{"formula": "BaSr2Tl3S3Cl3", "sg": "Cm", "case": "biaxial ε∥ = -1%, (001) plane", "xc": "M06-2X", "calculated direct gap Eg,dir [eV]": 5.465}
{"formula": "orthorhombic BaSi2", "sg": "Pnma", "case": "biaxial ε∥ = +0.8%, (010) plane", "xc": "HSE", "calculated direct gap Eg,dir [eV]": 1.518, "lab value": "BaSi2 (Pnma): smallest direct gap = 1.39 eV (film, 500 nm, 295 K, direct absorption edge from photocurrent spectrum)"}
{"formula": "BaSrPF", "sg": "P4/nmm", "xc": "HSE", "calculated direct gap Eg,dir [eV]": 2.159}
{"formula": "CsKSe", "sg": "F-43m", "case": "fixed CsKS cell", "xc": "HSE", "calculated direct gap Eg,dir [eV]": 3.482}
{"formula": "Ag2HgSnSSe3", "sg": "Cm", "xc": "HSE", "calculated direct gap Eg,dir [eV]": 0.456}
{"formula": "Y2ScAlN4", "sg": "Pmmm", "xc": "WC", "calculated direct gap Eg,dir [eV]": 0.336}
{"formula": "NaAlBiH", "sg": "P6_3mc", "xc": "DD-PBE0", "calculated direct gap Eg,dir [eV]": 1.431}
{"formula": "Rb2SF4Br2", "sg": "I4/mmm", "xc": "DFT-LDA", "calculated direct gap Eg,dir [eV]": 0.923}
{"formula": "monoclinic SiAs", "case": "6 GPa", "xc": "HSE06+D3(BJ)", "calculated direct gap Eg,dir [eV]": 0.730, "lab value": "SiAs (C2/m) at ambient pressure: band gap = 1.45 eV (powder, diffuse reflectance)"}
{"formula": "InGaO3", "sg": "R32", "xc": "HISS", "calculated direct gap Eg,dir [eV]": 4.563, "lab value": "InGaO3 (β-Ga2O3 type, C2/m): band gap = 3.3 eV (approximate)"}
{"formula": "AlSc2In2N5", "sg": "Imm2", "xc": "mBEEF", "calculated direct gap Eg,dir [eV]": 2.065}
{"formula": "InGaS3", "sg": "Cmc2_1", "case": "biaxial ε∥ = -0.75%, (010) plane", "xc": "HSE12+SOC", "calculated direct gap Eg,dir [eV]": 3.381, "lab value": "unstrained InGaS3 (P61): band gap = 2.73 eV (imaging spectroscopic ellipsometry)"}
{"formula": "kesterite Cu2ZnSiTe4", "xc": "evGW0@r2SCAN", "calculated direct gap Eg,dir [eV]": 1.265, "lab value": "Cu2ZnSiTe4 (tetragonal, I-42m): band gap = 1.47 eV"}
{"formula": "Cd2HgBe2S5", "sg": "R3m", "xc": "HISS", "calculated direct gap Eg,dir [eV]": 2.488, "mh* (harmonic average over directions) [m_e]": 0.647}
{"formula": "AlN", "sg": "P4_2/mnm", "xc": "HSE", "calculated direct gap Eg,dir [eV]": 5.250, "lab value": "AlN (F-43m): smallest direct gap = 5.93 eV (film, spectroscopic ellipsometry)"}
{"formula": "AgAlS2", "sg": "P3m1", "case": "biaxial ε∥ = -0.75%, (11-20) plane", "xc": "HSE", "calculated direct gap Eg,dir [eV]": 3.226, "lab value": "unstrained AgAlS2 (I-42d): band gap = 3.13 eV (single crystal, room-temperature gap)"}